Calculations on Cd2GeSiAs4 (space group I-42m) with r²SCAN yield a mass density of 5.242 g/cm^3, a mean distance to the closest neighbouring atom of 2.463 Å, an a of 5.677 Å, a length of lattice vector c of 12.29 Å and an average nearest-neighbor distance at the 4-coordinate Ge site of 2.496 Å. Calculations on the mercury platinum fluoride HgPtF₆ (space group R3̄) with PBEsol (remark: doubtful) yield a length of lattice vector c of 14.83 Å. In the lab, HgPtF6 (R-3) shows a = 5.13, c = 14.81 Å (LiSbF6 type, powder). With r²SCAN, we obtain for ordered Sn₀.₅Ge₀.₅Pb₂ (space group Cm) a cell volume per atom of 37.3 Å³/atom. Calculations on ordered W₃Se₀.₅S₁.₅ (space group Amm2) with mBEEF yield a D(E) averaged from about 0.2 eV below to about 0.2 eV above EF of 0.682 states/eV per atom. With PBEsol, we obtain for ZnFeIr₂ intermetallic (space group Fm3̄m) a bulk modulus B of 259 GPa. With SevenNet-l3i5 (machine-learned potential), we obtain for Ta₂Fe₃Ni₄ intermetallic (space group C2/m) a cell volume per atom of 12.4 Å³/atom. With PBEsol+DMFT, we obtain for the calcium magnesium cobalt silicide CaMgCo₂Si₂ (space group P3̄m1) (at 9 GPa) a computed E_gap of 0.00 eV. Calculations on HfVSe3Te (space group P3m1) (on the lattice of HfTaSe3Te) with rVV10 yield a mean distance to the closest neighbouring atom of 2.657 Å and an average nearest-neighbor distance at the 6-coordinate V site of 2.666 Å. With HSE06, we obtain for FeCo₂Ni₂ intermetallic (space group R3m) (-0.75% biaxial strain in the (0001) plane) (remark: doubtful) an average of the two in-plane principal stresses (tension taken as positive) of -3.576 GPa. With r2SCAN+D4, we obtain for C6H6Ga2F2O4 (space group P-1) a cell volume per atom of 10.4 Å³/atom. With LDA, we obtain for AlAsS₄ (space group I4̄) a cell volume per atom of 21.9 Å³/atom. With HSE06+D3, we obtain for CSe₂ (space group P4₂/mnm) (remark: doubtful) a directional harmonic mean hole mass ⟨1/mh*⟩⁻¹ of 0.950 m_0. Calculations on Ag₂YAsO₄ (space group P2/m) with SCAN+rVV10 (remark: doubtful: the gap is so narrow that the bands may be crossed or inverted) yield a computed direct gap Eg,dir of 0.718 eV. With r2SCAN+rVV10, we obtain for Ti2ZrSe5Te (space group P3m1) (+1.5% biaxial strain in the (0001) plane) (remark: doubtful: the average over energy may be far from the value at the Fermi level itself, and can even change the other way) a D(E) averaged from about 0.2 eV below to about 0.2 eV above EF of 0.214 states/eV per atom. With PBEsol, we obtain for In₅AlP₅Sb (space group P3m1) (+2% uniaxial strain along [1-100]) a computed E_gap of 0.00 eV. With PET-OMat-S (machine-learned potential), we obtain for D019 MoCo₃ (+0.5% biaxial strain in the (0001) plane) a strain energy Es of 0.818 meV per atom and an average of the two in-plane principal stresses (tension taken as positive) of 2.270 GPa. Calculations on Ti₂FePt₉ intermetallic (space group P4/mmm) with r²SCAN (remark: not the ground state) yield a bulk modulus B of 254 GPa. Calculations on ordered Ge₀.₅Si₄.₅C (space group P3m1) (on the lattice of SnSi9C2) with r2SCAN+rVV10 yield a mean distance to the closest neighbouring atom of 2.195 Å and an average nearest-neighbor distance at the 4-coordinate Ge site of 2.382 Å. Calculations on Pd2HfGe2 (space group I4/mmm) (on the lattice of Co2HfGe2) with LDA yield a D(E) averaged from about 0.2 eV below to about 0.2 eV above EF of 0.468 states/eV per atom. With PBEsol, we obtain for Na₂MgSnSSe₃ (space group Cm) (remark: without LO-TO splitting) a highest-frequency Γ mode without LO–TO splitting of 323 1/cm. Calculations on Co₅Ir intermetallic (space group P4/mmm) with PBEsol (remark: doubtful) yield a magnetocrystalline anisotropy energy (MAE, easy axis positive) of -0.189 meV per atom and a magnetocrystalline anisotropy energy per unit volume (positive values favor an easy axis) of -2.731 MJ/m³. Calculations on BaYCuTe₂Se (space group Cmc2₁) with PET-OMat-S (machine-learned potential) yield a bulk modulus B of 36 GPa. Calculations on the cobalt nitride Co₂N (space group Pbcn) with PBEsol yield a D(E) averaged from about 0.4 eV below to about 0.4 eV above EF of 0.992 states/eV per atom, a Hill-averaged shear modulus GH of 91.70 GPa, a VRH-averaged elastic modulus E of 249.4 GPa, a VRH Poisson's ratio of 0.360, a polycrystalline longitudinal elastic wave velocity vl of 7.090 km/s and a polycrystalline transverse sound velocity of 3.316 km/s. With DD-r2SCANH, we obtain for chalcopyrite CuBS₂ a computed E_gap of 2.72 eV. In experiments on it, the band gap is 3.61 eV (powder, UV-Vis diffuse reflectance).